According to SevenNet-0+D3(BJ) (machine-learned potential), trigonal MgZn2O3 [P3m1] (P3m1-type order, 33% pairs of dissimilar atoms) has a mean atomic volume of 12 Å³/atom. According to PBEsol, monoclinic Mo3Co3SnGeSi2 [Pm] has a mean atomic volume of 14 Å³/atom. According to PET-OMat-S (machine-learned potential), tetragonal Fe9Co5Ni2 [P4/mmm] has a mean atomic volume of 12 Å³/atom. According to PBE, Nb3TiO8 [Cmmm] (-1.5% uniaxial strain along [010]) has a mean atomic volume of 12 Å³/atom. At the PBEsol level, orthorhombic CsPbBr3 shows a mean atomic volume of 37 Å³/atom. As measured, CsPbBr3 (Pnma) has a volume of 39.83 Å³/atom (diffraction). According to PBE, monoclinic ZnV2O6 [C2/m] (remark: doubtful: this method may have relaxed the cell to another structure than the given one) has a mean atomic volume of 13 Å³/atom. Measurements on ZnV2O6 (C2) find a volume of 11.07 Å³/atom (diffraction). According to PBEsol, monoclinic Pt7NiGe3Si5 [Pm] ((001) biaxial strain, ε = +1.2%) has a mean atomic volume of 15 Å³/atom. At the PBEsol level, SnGe3 [P3m1] (+0.8% biaxial strain in the (0001) plane) shows a mean atomic volume of 26 Å³/atom. According to optB88-vdW, rhombohedral Pb2SSe [R-3m] has a mean atomic volume of 28 Å³/atom. According to LDA, tetragonal CaScGaC2 [P-4m2] has a mean atomic volume of 16 Å³/atom. At the MACE-MPA-0+D3(BJ) (machine-learned potential) level, Ga5AlN6 [R3] shows a mean atomic volume of 11 Å³/atom. According to MACE-MPA-0+D3(BJ) (machine-learned potential), rhombohedral NaYO2 [R-3m] has a mean atomic volume of 14 Å³/atom. Measurements on NaYO2 (C2/c) find a volume of 13.62 Å³/atom (diffraction). At the r2SCAN level, β-quartz SiO2 ((10-10) biaxial strain, ε = -2%) shows a mean atomic volume of 13 Å³/atom. As measured, unstrained SiO2 (P6222) has a volume of 13.23 Å³/atom (diffraction). At the PBE+D3(BJ) level, WReSSe3 [P3m1] shows a mean atomic volume of 19 Å³/atom. According to SevenNet-0+D3(BJ) (machine-learned potential), rhombohedral BiSbSe3 [R3m] (R3m-type order, 50% pairs of dissimilar atoms) has a mean atomic volume of 27 Å³/atom. At the SevenNet-0 (machine-learned potential) level, tetragonal Pb3HfSn2O9 [P4/mmm] (pressurized to 5 GPa) shows a mean atomic volume of 14 Å³/atom. At the MACE-MPA-0 (machine-learned potential) level, orthorhombic La2AuAs3Si3 [Amm2] (pressurized to 1 GPa) shows a mean atomic volume of 22 Å³/atom. At the PBEsol level, orthorhombic In2Ga2SeTe3 [Pmm2] (pressurized to 1.5 GPa) shows a mean atomic volume of 25 Å³/atom. At the Tersoff (force field) level, trigonal SiGe [P3m1] ((0001) biaxial strain, ε = +0.75%) shows a mean atomic volume of 22 Å³/atom. At the PET-OMat-S (machine-learned potential) level, monoclinic Ni3GeSi2 [P2_1/m] ((001) biaxial strain, ε = +1%) shows a mean atomic volume of 12 Å³/atom. According to AM05, hexagonal Ti3C2Ge [P6_3/mmc] has a mean atomic volume of 12 Å³/atom. At the GFN1-xTB (tight binding) level, monoclinic GeSi4 [C2] shows a mean atomic volume of 22 Å³/atom. According to PBEsol, hexagonal Li3P [P6_3/mmc] ((0001) biaxial strain, ε = +2%) has a mean atomic volume of 15 Å³/atom. When unstrained Li3P (P63/mmc) is measured, the volume is 14.63 Å³/atom (167 K, diffraction). At the PET-OMat-S (machine-learned potential) level, cubic TiO shows a mean atomic volume of 10 Å³/atom. In experiments on it, the volume is 9.11 Å³/atom (diffraction).